{"formula": "Ag", "sg": "Im3̄m", "xc": "DFT-r2SCAN", "volume per atom [Å³ per atom]": 17.4, "observed": "Ag (Fm-3m): volume = 17.05 Å³/atom (293 K, diffraction)"}
{"formula": "zinc-blende InP", "xc": "vdW-DF-cx", "volume per atom [Å³ per atom]": 26.2, "observed": "volume = 25.03 Å³/atom (diffraction)"}
{"formula": "Fe₄Co₅Ni", "sg": "Cmmm", "xc": "DFT-PBEsol", "crystallographic density D_x [g/cm³]": 8.750, "mean NN distance [Å]": 2.416, "a-axis length [Å]": 2.806, "b-axis lattice constant [Å]": 3.960, "cell length c [Å]": 19.70, "mean Ni-site bond distance (CN = 14) [Å]": 2.574}
{"formula": "VSnS₂Se₂", "sg": "P3m1", "case": "-0.8% biaxial strain in the (0001) plane", "xc": "r²SCAN+rVV10", "density of electronic states g(E) within roughly 0.2 eV on either side of the Fermi level [states/eV per atom]": 0.345, "spin polarisation near the Fermi level [%]": 73.58, "largest single-site spin moment (m_max) [μ_B]": 1.369}
{"formula": "CHfSiO₆", "sg": "P1", "case": "+2% biaxial strain in the (100) plane", "xc": "DFT-PBEsol", "remark": "doubtful", "hole effective mass (harmonic mean over directions) [mₑ]": 2.536}
{"formula": "In3GaTeSe3", "sg": "P3m1", "xc": "LAK", "calculated energy gap [eV]": 0.76}
{"formula": "cubic perovskite CaNbO₃", "sg": "Pm3̄m", "xc": "MACE-MPA-0 (machine-learned potential)", "remark": "without LO-TO splitting", "highest Γ-point phonon frequency [cm^-1]": 586}
{"formula": "rhombohedral CsGeCl₃", "sg": "R3m", "case": "-0.75% uniaxial strain along [1-100]", "xc": "SevenNet-l3i5 (machine-learned potential)", "volume per atom [Å³ per atom]": 34.6}
{"formula": "PbPSe₃", "case": "two-dimensional structure", "xc": "DFT-r2SCAN", "CBM depth below vacuum [eV]": 4.02}
{"formula": "NiHfF₆", "sg": "Fm3̄m", "xc": "DFT-PBEsol", "net spin moment [μB/atom]": 0.25}
{"formula": "Ge₉SnSi₂", "sg": "Cm", "case": "+4.5% uniaxial strain along [010], other dimensions held", "xc": "GFN1-xTB (tight binding)", "E_strained − E_unstrained [meV per atom]": 16.24, "σ_uniaxial (tensile > 0) [GPa]": 4.450}
{"formula": "Y2HfTiO7", "sg": "Cm", "case": "-2% biaxial strain in the (010) plane", "xc": "SevenNet-l3i5+D3(BJ) (machine-learned potential)", "E_strained − E_unstrained [meV per atom]": 5.815, "average in-plane stress (σ_xx + σ_yy)/2 (tensile > 0) [GPa]": -2.984}
{"formula": "TiNb₆N₇", "sg": "R3̄m", "xc": "DFT-PBE", "remark": "doubtful: it includes the strain energy of another functional's geometry", "formation energy from the elements [eV atom⁻¹]": -1.30}
{"formula": "sinoite (Si₂N₂O)", "case": "-1% uniaxial strain along [100]", "xc": "PET-MAD-S 1.6 (machine-learned potential)", "E_strained − E_unstrained [meV per atom]": 1.048, "σ_uniaxial (tensile > 0) [GPa]": -2.797}
{"formula": "TaNbO₅", "sg": "P2/m", "case": "+1.2% biaxial strain in the (001) plane", "xc": "DFT-PBEsol", "volume per atom [Å³ per atom]": 17.7}
{"formula": "ScAl₃N₄", "sg": "P3m1", "case": "at 16 GPa", "xc": "DFT-HSE06", "calculated energy gap [eV]": 4.34}
{"formula": "Ti₄Co₇Ge₆", "sg": "Im3̄m", "case": "at 4 GPa", "xc": "DFT-PBEsol", "remark": "doubtful", "density of electronic states g(E) within roughly 0.4 eV on either side of the Fermi level [states/eV per atom]": 0.603}
{"formula": "MgCdF₄", "sg": "Cmmm", "case": "-0.5% biaxial strain in the (001) plane", "xc": "DFT-PBEsol", "a-axis length [Å]": 6.928, "b-axis lattice constant [Å]": 6.934, "cell length c [Å]": 3.256, "crystallographic density D_x [g/cm³]": 4.516, "mean NN distance [Å]": 2.032, "minimum first-shell coordination distance d_min of Cd [Å]": 2.218}
{"formula": "IrCu", "sg": "Pm3̄m", "xc": "WC", "remark": "doubtful", "density of electronic states g(E) within roughly 0.2 eV on either side of the Fermi level [states/eV per atom]": 1.548, "largest single-site spin moment (m_max) [μ_B]": 0.378}
{"formula": "Pt3S2Se4", "sg": "Cm", "case": "+1% uniaxial strain along [001]", "xc": "DFT (LDA)", "calculated energy gap [eV]": 0.00}
{"formula": "NbWTe₄", "sg": "P6̄m2", "case": "-1% uniaxial strain along [1-100]", "xc": "DFT-PBE", "density of electronic states g(E) within roughly 0.2 eV on either side of the Fermi level [states/eV per atom]": 0.554}
{"formula": "Sr₂ZrSnO₆", "sg": "I4/m", "xc": "rigid-ion Morse (force field)", "volume per atom [Å³ per atom]": 13.7}
{"formula": "In₃GaTe₂Se₂", "sg": "P3m1", "case": "+1% uniaxial strain along [1-100]", "xc": "PBE+D3(BJ)", "volume per atom [Å³ per atom]": 31.0}
{"formula": "HfSnO₄", "sg": "Pmma", "xc": "DFT-r2SCAN", "orientationally averaged electronic relative permittivity ε_r,∞": 2.830, "static refractive index n(0) averaged over directions": 1.682}
{"formula": "TiO₂-II", "sg": "Pbcn", "case": "-0.8% uniaxial strain along [001]", "xc": "MACE-MPA-0 (machine-learned potential)", "E_strained − E_unstrained [meV per atom]": 0.510, "σ_uniaxial (tensile > 0) [GPa]": -1.932}
{"formula": "RuCo₂Cu", "sg": "Cm", "case": "+3% biaxial strain in the (100) plane, other dimensions held", "xc": "DFT (LDA)", "net spin moment [μB/atom]": 0.82}
{"formula": "Mn₂GaAl₂Ge", "sg": "P4mm", "xc": "DFT (LDA)", "density of electronic states g(E) within roughly 0.2 eV on either side of the Fermi level [states/eV per atom]": 0.362, "spin polarisation near the Fermi level [%]": -7.16, "largest single-site spin moment (m_max) [μ_B]": 2.236}
{"formula": "LaScO₃", "sg": "P3m1", "case": "at 3 GPa", "xc": "PET-OMAD-S (machine-learned potential)", "remark": "doubtful: it relaxed to a cell whose proportions differ from the given one's by over 8%", "volume per atom [Å³ per atom]": 13.3, "observed": "LaScO3 (Pnma) at ambient pressure: volume = 13.31 Å³/atom (diffraction)"}
{"formula": "TiNbGe₄", "sg": "F222", "case": "-4.5% biaxial strain in the (001) plane, other dimensions held", "xc": "DFT-PBEsol", "density of electronic states g(E) within roughly 0.2 eV on either side of the Fermi level [states/eV per atom]": 0.300, "E_strained − E_unstrained [meV per atom]": 68.52, "average in-plane stress (σ_xx + σ_yy)/2 (tensile > 0) [GPa]": -17.01}
{"formula": "ScLuAl2O6", "sg": "P-3m1", "xc": "DFT-PBE", "crystallographic density D_x [g/cm³]": 5.623, "mean NN distance [Å]": 1.932, "a-axis length [Å]": 3.304, "cell length c [Å]": 11.56, "mean Sc-site bond distance (CN = 6) [Å]": 2.148}
{"formula": "Hf₂GeNbO₈", "sg": "Amm2", "xc": "PET-OMat-S (machine-learned potential)", "volume per atom [Å³ per atom]": 11.3}
{"formula": "C14 Laves phase TiFe₂", "sg": "P6₃/mmc", "case": "-1% biaxial strain in the (11-20) plane", "xc": "MACE-MPA-0 (machine-learned potential)", "volume per atom [Å³ per atom]": 12.7, "observed": "unstrained TiFe2 (P63/mmc): volume = 13.00 Å³/atom (diffraction)"}